r²SCAN predicts that zinc-blende BeS (F-43m) (+3% biaxial strain in the (001) plane) has a lowest Γ-point phonon frequency excluding acoustic modes (imaginary reported as negative) of 523.8 cm⁻¹. evGW0@r2SCAN predicts that BaSiN2 (I-42d) (+1.6% biaxial strain in the (110) plane) has a calculated E<sub>g</sub> (direct) of 3.761 eV. In the lab, unstrained BaSiN2 (Cmce) shows an optical gap of 4.1 eV (roughly, at an unstated temperature). OFR2 gives Co<sub>2</sub>NiSi<sub>2</sub> (P3m1) an E<sub>form</sub> of -0.4 eV/atom. GGA-PBEsol gives GaAl<sub>3</sub>La<sub>2</sub>Ca<sub>2</sub>Si<sub>4</sub> (Cm) a calculated bandgap of 0.0 eV. LC-ωPBE gives Na2Pb2S3 (C2/m) a calculated E<sub>g</sub> (direct) of 6.242 eV. PET-MAD-S 1.6 (machine-learned potential) gives Al5As3Sb2 (Imm2) an atomic volume of 25 Å^3/atom. r2SCAN+SOC predicts that AlZn<sub>2</sub>Ta (P4/mmm) (remark: doubtful) has a Fermi-surface average of v<sub>F</sub> of 7.399 10⁵ m/s. GGA-PBEsol gives AlTa<sub>2</sub>TiC<sub>2</sub> (P6<sub>3</sub>/mmc) (with the lattice vectors of TiMo<sub>2</sub>AlC<sub>2</sub>) a bulk resistivity at room temperature of 17 μΩ-cm. WC predicts that RuTi<sub>2</sub>Zr (P4/mmm) (remark: doubtful: it includes the strain energy of another functional's geometry) has an E<sub>form</sub> of -0.4 eV/atom. PET-OMat-S (machine-learned potential) gives In<sub>5</sub>AgS<sub>4</sub>Se<sub>4</sub> (P-42m) an elastic constant C<sub>44</sub> of 15.86 GPa, a VRH Poisson's ratio of 0.279, a polycrystalline longitudinal sound velocity of 3.066 km s⁻¹, a transverse acoustic velocity v<sub>T</sub> in polycrystalline form of 1.699 km s⁻¹ and a Debye temperature derived from elastic moduli of 184.2 K. DFT-LDA gives NbCdI4 (C2/m) a near-Fermi-level density of states (DOS, window half-width ≈ 0.2 eV) of 0.678 states/eV per atom. GW (G₀W₀@HSE06) gives Zn<sub>2</sub>CsBO<sub>3</sub>Cl<sub>2</sub> (R32) ((0001) in-plane biaxial strain of -1%) a calculated E<sub>g</sub> (direct) of 7.493 eV.